First-principles data

Task: estimate the r2SCAN meta-GGA result for Cu2MgSiSeTe3 in Cm.
Answer: average volume per atom 26.2 Å³ per atom

Task: estimate the r2SCAN meta-GGA result for WSe3 in Pm-3m (+1.6% biaxial strain in the (001) plane).
Answer: average volume per atom 30.4 Å³ per atom

Q: What does rMS-RPBEl give for PbIr$_{2}$Sc in Fm$\bar{3}$m, No. 225?
A: The average volume per atom is 17.5 Å³ per atom.

Q: What does MACE-MPA-0 (machine-learned potential) give for Y$_{3}$SbBi$_{2}$ in P$\bar{3}$m1, No. 164?
A: The average volume per atom is 31.3 Å³ per atom.

Task: estimate the r2SCAN meta-GGA result for NbPO$_{5}$ in P4/nmm, No. 129 (ε$_{biax}$ = +1.6% in the (100) plane).
Answer: average volume per atom 12.5 Å³ per atom
Experiment gives unstrained NbPO5 (P4/n) a volume of 11.97 Å³/atom (diffraction).

Q: What does PET-MAD-S 1.6 (machine-learned potential) give for AlB2P3 in P3m1 (at 5 GPa)?
A: The average volume per atom is 13.7 Å³ per atom.

Q: What does optPBE-vdW give for NbTa$_{2}$S$_{6}$ in Cm, No. 8?
A: The average volume per atom is 20.3 Å³ per atom.

Task: estimate the AM05 result for Y$_{2}$C in P6$_{3}$/mmc, No. 194.
Answer: average volume per atom 22.7 Å³ per atom
As measured, Y2C (R-3m) has a volume of 22.71 Å³/atom (diffraction).

Task: estimate the HSE06 hybrid DFT result for GeSi$_{8}$C in R3m, No. 160 (at 16 GPa).
Answer: average volume per atom 16.2 Å³ per atom

Task: estimate the HSE06+D3(BJ) result for SnMoS3Te in P3m1.
Answer: average volume per atom 20.9 Å³ per atom

Task: estimate the PET-OMAD-S (machine-learned potential) result for AlGa$_{2}$Tl$_{2}$Sb$_{5}$ in R3m, No. 160.
Answer: average volume per atom 31.8 Å³ per atom

Task: estimate the optPBE-vdW result for TaVSi in Imma.
Answer: average volume per atom 14.6 Å³ per atom

Task: estimate the r²SCAN+SOC result for InMo$_{4}$GeC$_{2}$ in P$\bar{6}$m2, No. 187.
Answer: average volume per atom 14.0 Å³ per atom

Task: estimate the HSE12s result for Pt$_{3}$NiTa$_{6}$ in Amm2, No. 38 (ε$_{biax}$ = -1.5% in the (100) plane).
Answer: average volume per atom 16.2 Å³ per atom

Q: What does sX-LDA give for B3PAsSb in P3m1 (at 2 GPa)?
A: The average volume per atom is 13.7 Å³ per atom.

Q: What does r2SCAN meta-GGA give for CuPtRhTa in F$\bar{4}$3m, No. 216?
A: The average volume per atom is 14.7 Å³ per atom.

Q: What does HSE06 hybrid DFT give for Sn2GeSi5 in P3m1?
A: The average volume per atom is 23.8 Å³ per atom.

Task: estimate the HSE06 hybrid DFT result for InZr$_{2}$C in R3m, No. 160.
Answer: average volume per atom 18.2 Å³ per atom

Q: What does r2SCAN meta-GGA give for CoTi$_{2}$ in I4/mcm, No. 140?
A: The average volume per atom is 14.7 Å³ per atom.
Experimentally, CoTi2 (Fd-3m) has a volume of 12.70 Å³/atom (diffraction).

Q: What does r²SCAN+D3(BJ)-ATM+SOC give for Sc$_{6}$As$_{3}$TeSe$_{2}$ in C2/m, No. 12?
A: The average volume per atom is 21.0 Å³ per atom.

Task: estimate the GGA-PBEsol result for Zn$_{2}$CsBO$_{3}$Cl$_{2}$ in R32, No. 155 (ε$_{biax}$ = -1% in the (0001) plane).
Answer: average volume per atom 22.5 Å³ per atom

Q: What does SevenNet-l3i5 (machine-learned potential) give for Ta$_{6}$C$_{5}$ in C2/m, No. 12 (ε$_{biax}$ = -2% in the (001) plane)?
A: The average volume per atom is 11.9 Å³ per atom.

Q: What does SCAN+rVV10 give for YLa$_{3}$O in Pm$\bar{3}$m, No. 221?
A: The average volume per atom is 27.5 Å³ per atom.

Q: What does DFT-LDA give for CuScHf in P4/mmm, No. 123?
A: The average volume per atom is 17.6 Å³ per atom.

Task: estimate the SOGGA11 result for Al$_{2}$Ga$_{5}$As$_{4}$Sb$_{3}$ in R3m, No. 160.
Answer: average volume per atom 25.4 Å³ per atom

Task: estimate the MS-PBEl result for PdCuAsO in P4/nmm.
Answer: average volume per atom 16.7 Å³ per atom

Task: estimate the HSE06+D3(BJ) result for PbGe$_{5}$P$_{6}$ in Cm, No. 8.
Answer: average volume per atom 21.5 Å³ per atom

Q: What does HISS+SOC give for AgCu$_{2}$Y$_{3}$ in P4/mmm, No. 123?
A: The average volume per atom is 22.4 Å³ per atom.

Task: estimate the HSE06 hybrid DFT result for NbAlSr$_{2}$O$_{6}$ in P4/mmm, No. 123.
Answer: average volume per atom 12.0 Å³ per atom

Q: What does HSE06 hybrid DFT give for elpasolite LuLiCs$_{2}$Cl$_{6}$?
A: The average volume per atom is 28.9 Å³ per atom.

Task: estimate the GGA-PBEsol result for Au$_{3}$CuAg$_{4}$P$_{4}$ in I$\bar{4}$2m, No. 121.
Answer: average volume per atom 16.8 Å³ per atom

Q: What does r2SCAN meta-GGA give for Ti$_{2}$CAs in P6$_{3}$/mmc, No. 194?
A: The average volume per atom is 13.3 Å³ per atom.